Zr₄GaSi (No. 97) was studied in HSE06, where its bulk modulus K equals 122 GPa.

Within WC, Fe₂Ni₃Cu (No. 123) is found to have a DOS near EF (about ±0.2 eV) of 0.753 states/eV per atom, a DOS spin polarization near EF of -34.70 % and a max. atomic spin moment ms of 2.509 μB.

Within LDA, Zr4RuAlN2 (P-6m2) (remark: doubtful: it includes the strain energy of another functional's geometry) is found to have an E_f of -1.22 eV atom⁻¹.

Within PBEsol, LaTi₂SnC (No. 123) is found to have a bulk modulus K of 106 GPa.

LaYSbTe (No. 160) was studied in HSE06, where its calculated electronic band gap equals 0.00 eV.

Within HSE06, NaCuS (P63/mmc) is found to have an elastic stiffness coefficient c13 of 17.67 GPa, an elastic stiffness coefficient c33 of 47.81 GPa, an elastic stiffness coefficient c44 of 16.50 GPa, a Hill-averaged Poisson ratio of 0.272, a longitudinal acoustic velocity (polycrystalline average) of 4.769 km/s and a shear sound speed (polycrystalline) of 2.671 km/s.

Within GW (G0W0 from HSE06), ZnHfN₂ (No. 122) is found to have a calculated electronic band gap of 3.41 eV.

Within LDA, GaAsSiTe (No. 156) is found to have an E_f of -0.10 eV atom⁻¹.

Within LDA, MgCdZr₂Zn₂ (No. 74) (remark: doubtful: it includes the strain energy of another functional's geometry) is found to have a mixing energy relative to MgZrZn and CdZrZn in the P4/nmm structure of -32.17 meV/atom.

Within DD-r2SCANH, K2CaH3F (Immm) (+1% biaxial strain in the (001) plane, other dimensions held) is found to have a calculated minimum direct energy gap of 6.499 eV.

anatase TiO2 (I41/amd) (+4.5% shear strain between [001] and [100]) was studied in r²SCAN, where its relative permittivity εr (electronic contribution, averaged over directions) equals 6.019 and its directionally averaged long-wavelength refractive index equals 2.453. In the lab, unstrained TiO2 (anatase, I41/amd) shows an electronic permittivity of 6.25 (single crystal, from square of refractive index) and a refractive index of 2.554 (at 589 nm).

BaCaSe₂ (No. 194) was studied in WC, where its V/N equals 29.9 Å³ per atom.

Within LDA, InGa2P3 (P63mc) is found to have an E_f of -0.30 eV atom⁻¹.

Within PET-MAD-S 1.6 (machine-learned potential), Ga4PN3 (P63mc) is found to have a mixing energy relative to GaN and GaP in the P63mc structure of 159.8 meV/atom.

Within DD-r2SCANH, CaPb2SnTe4 (P2/m) (+2.4% uniaxial strain along [001]) is found to have a calculated electronic band gap of 0.87 eV.

CsIF6 (R-3m) was studied in EV93 (remark: doubtful), where its electron band mass equals 3.28 m0.

Within PET-OMAD-S+D3(BJ) (machine-learned potential), HfSnS₄ (No. 164) is found to have a V/N of 20.7 Å³ per atom.

Mg4HfAg (P4/mmm) was studied in PBEsol (remark: without LO-TO splitting), where its highest optical phonon frequency at Γ equals 245 cm⁻¹.

gallium sesquioxide (No. 60) (-0.5% biaxial strain in the (010) plane) was studied in MACE-MPA-0 (machine-learned potential) (remark: without LO-TO splitting), where its highest optical phonon frequency at Γ equals 689 cm⁻¹. In the lab, unstrained Ga2O3 (monoclinic beta, C2/m) shows a highest zone-centre phonon of 766.7 cm⁻¹ (single crystal, 300 K, Raman scattering).

Within r²SCAN, Na₂LiRhCl₆ (No. 146) (-0.8% uniaxial strain along [0001]) is found to have a static dielectric constant ε0 of 5.5.

Within r²SCAN, SnSi6C (P3m1) is found to have a DOS near EF (about ±0.2 eV) of 0.140 states/eV per atom.

Within LAK, niobium monoboride (No. 62) is found to have a DOS near EF (about ±0.2 eV) of 0.207 states/eV per atom.

SrIn2O4 (Pnma) was studied in HSE06, where its calculated electronic band gap equals 3.48 eV. Experiment gives SrIn2O4 (Pnma) a band gap of 3.6 eV (tunnel structure).

Within r²SCAN, GaAl₂SbP₂ (No. 8) is found to have an E_f of -0.47 eV atom⁻¹.